DFT (PBEsol) gives a neutral vacancy on the O sublattice (next to 1 Mg and 3 Zn) in MgZnO2 (space group No. 156) (36-atom cell) a theoretical largest energy gap near the Fermi level of 2.047 eV and a theoretical HOMO-LUMO energy gap ΔEHL of 2.047 eV. In experiments on MgZnO2 (alloy, P63mc), the band gap is 4.5 eV (film).